ZrNbC2 (space group R-3m), (11-20) face, 6.4 Å thick layer | DFT-PBEsol | E_vac − EF: 3.6 eV
NbCd3 (space group Pm-3m), (111) face, 9.8 Å thick layer | BLYP | E_vac − EF: 3.4 eV
bcc indium, (001) face, 11.5 Å thick layer | DFT-PBE | E_vac − EF: 3.8 eV; vs experiment: In (I4/mmm): work function 4.12 eV
TbLaTe6 (space group Amm2), sheet, 1 layer | DFT-r2SCAN (remark: not the ground state; doubtful) | E_vac − EF: 5.0 eV
RuIr (space group P4/mmm), (110) face, 7.6 Å thick layer | DFT-PBE | E_vac − EF: 5.3 eV
PdSeS (space group Pca21), (100) face, 8.7 Å thick layer | DFT-PBEsol | E_vac − EF: 4.7 eV
orthorhombic ruthenium diboride, (100) face, 7.1 Å thick layer | DFT-r2SCAN | E_vac − EF: 4.9 eV
cubic Pt3Al, (111) face, 8.9 Å thick layer | DFT-PBEsol | E_vac − EF: 5.3 eV
YAuZn4 (space group P6/mmm), (11-20) face, 6.6 Å thick layer | r²SCAN+rVV10 | E_vac − EF: 4.2 eV
TiGeSi (space group Fdd2), (010) surface, 10.7 Å film | WC | E_vac − EF: 4.0 eV
FeCoB2 (space group Amm2), (010) face, 7.2 Å thick layer | r²SCAN+rVV10 (remark: doubtful) | E_vac − EF: 4.7 eV
iridium oxide (space group Pa-3), (110) face, 5.2 Å thick layer | DFT-r2SCAN (remark: doubtful: the cells may differ in a second way, such as a distortion that only some of them made, so their differences needn't come from the stated change) | E_vac − EF: 5.6 eV
ScGa3C3 (space group P-6m2), (11-20) face, 3.4 Å thick layer | r²SCAN+D3(BJ) | E_vac − EF: 3.9 eV
In2AsBi (space group P4mm), 2D sheet, 3-layer slab | DFT (LDA) (remark: doubtful) | E_vac − EF: 4.2 eV
palladium, (001) face, 11.7 Å thick layer | vdW-DF-cx | E_vac − EF: 5.2 eV; vs experiment: Pd (Fm-3m): work function 5.1 eV
PtSn4-type IrSn4, (001) face, 12.6 Å thick layer | rev-vdW-DF2 | E_vac − EF: 4.4 eV
PdNiGe2 (space group Pmm2), (110) surface, 9.7 Å film | DFT-PBE | E_vac − EF: 4.6 eV
FeCo2Ni3 (space group C2/m), (100) face, 4.0 Å thick layer | DFT-PBEsol | E_vac − EF: 5.0 eV
orthorhombic platinum silicide (space group Pnma), (010) face, 3.6 Å thick layer | DFT-PBE | E_vac − EF: 5.0 eV; vs experiment: PtSi (Pnma): work function 5.4 eV (approximate mid-value of reported values)
tantalum disilicide, (001) thin film, around 8 angstroms thick, outermost silicon swapped out for germanium | DFT-PBE | E_vac − EF: 4.1 eV
CaAu2Cd, (110) thin film, around 7 angstroms thick, outermost calcium swapped out for indium | WC | E_vac − EF: 4.4 eV
Zr2S2SeTe (space group Pm), sheet, 1 layer | DFT (LDA) (remark: doubtful) | E_vac − EF: 5.2 eV
PtAgCuZn (space group Pmm2), (110) face, 6.7 Å thick layer | optB86b-vdW (remark: doubtful: the k-mesh, or the interpolation on it, may be too coarse) | E_vac − EF: 5.0 eV
TaSTe (space group I-4m2), (001) face, 15.7 Å thick layer | DFT-PBEsol | E_vac − EF: 4.7 eV